Simulation summary

GeC<sub>2</sub>Si<sub>3</sub>N<sub>8</sub> [Pm, No. 6] was studied in PBEsol (remark: doubtful: the cell and its end members may not have kept one structure), where its energy relative to the composition-weighted average of Ge<sub>3</sub>Si<sub>3</sub>N<sub>8</sub> and C<sub>3</sub>Si<sub>3</sub>N<sub>8</sub> in their Pm forms equals -39.70 meV per atom.
Within revPBE, a thin film exposing the (100) face of TaGa<sub>3</sub> (about 10 Å thick, with Al for the outermost Ga) is found to have an average DOS within approximately ±0.2 eV of the Fermi level of 0.405 states/eV per atom.
the (010) MgCd<sub>3</sub>O<sub>4</sub> surface [Amm2, No. 38] (12.9 Å film) was studied in LDA, where its calculated minimum direct band gap equals 0.565 eV.
A neutral niobium-site vacancy (VNb) in Ta<sub>3</sub>NbC<sub>4</sub> [Pm-3m, No. 221] (32-atom cell) was studied in PBE, where its average displacement of first-nearest-neighbor atoms away from the defect site equals 0.008 Å and its largest displacement magnitude among host-lattice atoms equals 0.060 Å.
Within HSE06, the (11-20) Al<sub>2</sub>CS surface [R3m, No. 160] (10.4 Å film) is found to have a calculated minimum direct band gap of 1.746 eV.
A neutral oxygen-site vacancy (VO) (next to 2 Nb) in Pb<sub>2</sub>TiNbO<sub>6</sub> [P4/mmm, No. 123] (30-atom cell, from the pure elements) was studied in SevenNet-0 (machine-learned potential), where its ΔE<sub>f</sub> equals 4.82 eV.
Mo substituting for W in δ-WN [P-6m2] (1 in 18) was studied in PBEsol, where its substitutional energy equals -0.62 eV.
Within r2SCAN, the (110) B2 IrAl surface [Pm-3m, No. 221] (12.7 Å film) (remark: doubtful: it includes the strain energy of another functional's geometry) is found to have an E<sub>surf</sub> of 2.00 J m-2.
A silver-for-iridium substitution (AgIr) in TaIrCo<sub>2</sub> [P4/mmm, No. 123] (1 in 8) was studied in PBE, where its substitutional energy equals 1.97 eV.
Within MACE-MPA-0 (machine-learned potential), lonsdaleite Si is found to have a V/N of 20.6 Å3/atom. Measurements on Si (Fd-3m) find a volume of 20.02 Å³/atom (300 K, diffraction).
the (010) TiPtSi<sub>2</sub> surface [Pmn2<sub>1</sub>, No. 31] (16.4 Å film) was studied in PBE (remark: doubtful: it includes the strain energy of another functional's geometry), where its E<sub>surf</sub> equals 1.59 J m-2.
A sheet of 4H-PbI2 [P63mc] (3 layers) was studied in PBE0@PBE, where its ionization potential equals 7.08 eV.
the (100) RbZrFeAs<sub>2</sub> surface [I-4m2, No. 119] (8.4 Å film) was studied in PBEsol, where its magnetization M equals 0.46 μB per atom.
A sheet of Al2TeSe [R3m] (4 layers) was studied in PET-OMat-S+D3(BJ) (machine-learned potential), where its energy of cleavage equals 0.28 J m-2.
A two-dimensional crystal of ZrSnS<sub>4</sub> [P2/m, No. 10] (3 layers) was studied in HSE06, where its CBM depth below vacuum equals 6.21 eV.
Within rVV10, a nitrogen-for-oxygen substitution (NO) (site 2 of 3) in MoO<sub>3</sub>-II [P2<sub>1</sub>/m, No. 11] (1 in 24) is found to have a substitutional energy of 4.49 eV.
Within LDA, a sheet of MnOF [Pnma] (2 layers) is found to have an average DOS within approximately ±0.2 eV of the Fermi level of 0.250 states/eV per atom, a degree of spin polarisation around E<sub>F</sub> of 100 % and a largest local spin magnetic moment μ<sub>spin</sub> of 3.951 Bohr magnetons.
Within PBEsol, a fluorine-for-oxygen substitution (FO) in HfO<sub>2</sub> [P4<sub>2</sub>/nmc, No. 137] (1 in 16) is found to have a calculated maximum gap around the Fermi energy of 4.401 eV and a calculated HOMO-LUMO energy gap ΔE<sub>HL</sub> of 0.000 eV. Experimentally, undoped HfO2 (monoclinic, P21/c) has a band gap of 5.8 eV.
Within vdW-DF-cx, a neutral lanthanum-site vacancy (VLa) in ThCr2Si2-type LaCo<sub>2</sub>P<sub>2</sub> (25-atom cell, from the pure elements) (remark: doubtful: it includes the strain energy of another functional's geometry) is found to have a ΔE<sub>f</sub> of 4.16 eV.
Within PBEsol, the (100) In<sub>4</sub>GaPAs<sub>4</sub> surface [I-4m2, No. 119] (6.3 Å film) is found to have a ⟨d<sub>NN</sub>⟩ of 2.557 Å, a slab thickness between the outermost nuclei of 4.825 Å and a minimum distance between any two atoms of 2.457 Å.
the (001) Au<sub>4</sub>Ag surface [C2/m, No. 12] (6.1 Å film) was studied in EAM (force field), where its E<sub>surf</sub> equals 1.30 J m-2.
Within r2SCAN, the (110) surface of Zr2CN [P4/mmm] (4.6 Å film) is found to have an average DOS within approximately ±0.2 eV of the Fermi level of 0.338 states/eV per atom.
Within PBEsol, BaSrGe2O6 [P4/mmm] is found to have a lattice parameter a of 3.869 Å and a lattice constant c of 7.726 Å.
Within HSE06@PBE, the (100) surface of SnGeO4 [Pmn21] (7.7 Å film) is found to have a CBM depth below vacuum of 6.11 eV.